Benchmark for WS2 (P63/mmc)

Volume: lab: 17.68 Å³/atom (diffraction) | calculated: optB88-vdW 18.45 Å³/atom; vdW-DF-cx 17.66 Å³/atom; LDA+SOC 17.15 Å³/atom; SevenNet-0+D3(BJ) (machine-learned potential) 17.36 Å³/atom; optB86b-vdW 17.99 Å³/atom; LDA 17.09 Å³/atom; MACE-MPA-0+D3(BJ) (machine-learned potential) 17.93 Å³/atom; CHGNet 0.3.0+D3(BJ) (machine-learned potential) 17.76 Å³/atom; vdW-DF 19.88 Å³/atom; PBE+D3(BJ) 17.41 Å³/atom; rVV10 18.5 Å³/atom; PET-OMat-S+D3(BJ) (machine-learned potential) 17.63 Å³/atom; rev-vdW-DF2 17.95 Å³/atom; r²SCAN+rVV10 18.06 Å³/atom
Lattice constant a: lab: 3.18 Å (tungstenite); 3.154 Å (tungstenite); 3.145 Å (molybdenite) | calculated: PBE+D3(BJ) 3.154 Å
Density: lab: 7.6 g/cm³ (hexagonal, 298 K); 7.5 g/cm³ (C7); 7.732 g/cm³ (2H, calculated from X-ray cell) | calculated: HSE06+D3 8.19 g/cm³; PBE+D3(BJ) 7.882 g/cm³
Formation energy: lab: -259.4 kJ/mol, or -0.8962 eV/atom (formation enthalpy, hexagonal, 298 K); -62 kcal/mol, or -0.896 eV/atom (formation enthalpy, 298 K); -259.41 kJ/mol, or -0.89619 eV/atom (formation enthalpy, 298 K) | calculated: LDA -1.037 eV/atom; r²SCAN+rVV10 -0.971 eV/atom; MACE-MPA-0+D3(BJ) (machine-learned potential) -0.957 eV/atom; PET-MAD-S 1.6+D3(BJ) (machine-learned potential) -1.011 eV/atom; rev-vdW-DF2 -0.992 eV/atom; SevenNet-l3i5+D3(BJ) (machine-learned potential) -0.966 eV/atom; vdW-DF -0.918 eV/atom; HSE06+D3 -0.911 eV/atom; PET-OMat-S+D3(BJ) (machine-learned potential) -0.951 eV/atom; PET-OMAD-S+D3(BJ) (machine-learned potential) -1.025 eV/atom; PBE+D3(BJ) -0.947 eV/atom
Bulk modulus: lab: 61 GPa | calculated: SevenNet-l3i5+D3(BJ) (machine-learned potential) 56.62 GPa; GFN1-xTB (tight binding) 63.28 GPa; PBE+D3(BJ) 66.01 GPa; PET-MAD-S 1.6+D3(BJ) (machine-learned potential) 70.75 GPa; PET-OMat-S+D3(BJ) (machine-learned potential) 60.56 GPa; optB88-vdW 59.53 GPa; LDA 61.91 GPa
Lattice constant c: lab: 12.362 Å (tungstenite); 12.343 Å (hexagonal 2H, powder, 300 K, X-ray PDF refinement); 12.25 Å (molybdenite); 12.323 Å (2H, X-ray diffraction) | calculated: PBE+D3(BJ) 12.13 Å
Band gap: lab: 1.4 eV (bulk, indirect); 1.3 eV (single crystal, p-type) | calculated: GGA-PBEsol 0.83 eV; GW (G0W0 from LDA) 1.35 eV; LDA 0.81 eV; PBE0 2.10 eV; r²SCAN+D3(BJ)-ATM 1.17 eV; GLLB-SC 1.36 eV; GW (G0W0 from PBE) 1.35 eV; PBEsol0 2.09 eV; HSE06+D3 1.29 eV; r²SCAN+rVV10 1.13 eV; HSE03 1.27 eV; B3PW91 1.86 eV; HSE06 1.42 eV; GGA-PBE 0.88 eV
Highest zone-center phonon (calculated without LO-TO splitting): lab: 438.3 cm⁻¹ (powder, 300 K, infrared reflectance) | calculated: GFN1-xTB (tight binding) 449.7 cm⁻¹; LDA 443.2 cm⁻¹; LDA+SOC 440.6 cm⁻¹; optB88-vdW 426.3 cm⁻¹; r²SCAN+D3(BJ) 444.4 cm⁻¹; optB86b-vdW 433.2 cm⁻¹; vdW-DF-cx 434.3 cm⁻¹; PBE+D3(BJ) 438.2 cm⁻¹; PET-OMat-S+D3(BJ) (machine-learned potential) 436.1 cm⁻¹; PET-OMAD-S+D3(BJ) (machine-learned potential) 439.5 cm⁻¹; HSE06+D3 471 cm⁻¹; r²SCAN+rVV10 442.5 cm⁻¹; PET-MAD-S 1.6+D3(BJ) (machine-learned potential) 424.6 cm⁻¹; r²SCAN+D3(BJ)-ATM 442.6 cm⁻¹
Direct gap: lab: 1.97 eV (smallest direct gap, roughly, as the A exciton's energy, at an unstated temperature, by spectroscopic ellipsometry, on exfoliated multilayer flakes); 1.98 eV (smallest direct gap, 300 K, A exciton transition energy, exciton binding not added); 2.0 eV (smallest direct gap, 300 K, A exciton transition energy, exciton binding not added); 1.97 eV (smallest direct gap, spectroscopic ellipsometry) | calculated: LDA+SOC 1.60 eV; PW91 1.83 eV; GGA-PBEsol 1.82 eV; SCAN 1.88 eV; PBE0 3.01 eV; LDA 1.81 eV; r²SCAN+D3(BJ)-ATM 1.89 eV; LAK 2.05 eV; GGA-PBE 1.85 eV; rev-vdW-DF2 1.84 eV; r²SCAN+rVV10 1.91 eV; r²SCAN 1.96 eV; PBE0@PBE 3.00 eV; HSE06 2.35 eV